crystal	symmetry	case	functional	remark	work function [eV]	measured
cubic AlRu	Pm-3m	(5 5 -1) surface plane, vicinal of (110), no reconstruction, 2nd-lowest-energy step termination at mid-range μ in PBEsol, lowest CN = 7 (Ru), Al step excess of −0.5 atoms per period over bulk and terrace contributions	PBEsol	not checked against measurements	4.8	-
Ru(0001) with one in four surface atoms substituted by Si	-	-	RPBE	the added element's arrangement is assumed	4.6	-
CoSi2(375) slab	-	CaF2 type, unreconstructed, vicinal of (111), intact Si-Co-Si terrace layer, 3rd lowest-energy edge (PBEsol, midpoint μ), min. CN = 4 at Co, ΔN_Si = −1 per period vs. bulk + terraces	RPBE on rescaled PBEsol geometries	not checked against measurements	4.5	-
cubic Cu(243) slab	Fm-3m	unreconstructed (111) vicinal	RPBE on rescaled PBEsol geometries	not checked against measurements	4.3	Cu (Fm-3m): work function = 4.7 eV (approximate value, photoelectric)
Ni2Al3	P-3m1	(01-12) surface, axes: 4.0 × 4.0 × 4.9 Å	optB88-vdW//rev-vdW-DF2	not checked against measurements	4.8	-
cubic AlPd(201) slab	P213	outer planes as cut: Al/Al/Pd/Pd at depths of 0.0/0.3/0.5/0.7 Å	RPBE//rev-vdW-DF2	not checked against measurements	4.3	-
orthorhombic IrSi(001) slab	Pnma	outer planes as cut: Si/Si/Ir/Ir at depths of 0.0/0.8/1.7/2.3 Å, axes: 5.6 × 3.3 × 6.3 Å	rev-vdW-DF2	not checked against measurements	5.0	IrSi (Pnma): work function = 5.08 eV (photoemission in UHV)
tetragonal Al3Nb(103) slab	I4/mmm	outer planes as cut: Nb/Al/Al/Al at depths of 0.0/0.6/1.2/1.7 Å, axes: 3.8 × 3.8 × 8.6 Å	optB88-vdW//rev-vdW-DF2	not checked against measurements	3.8	-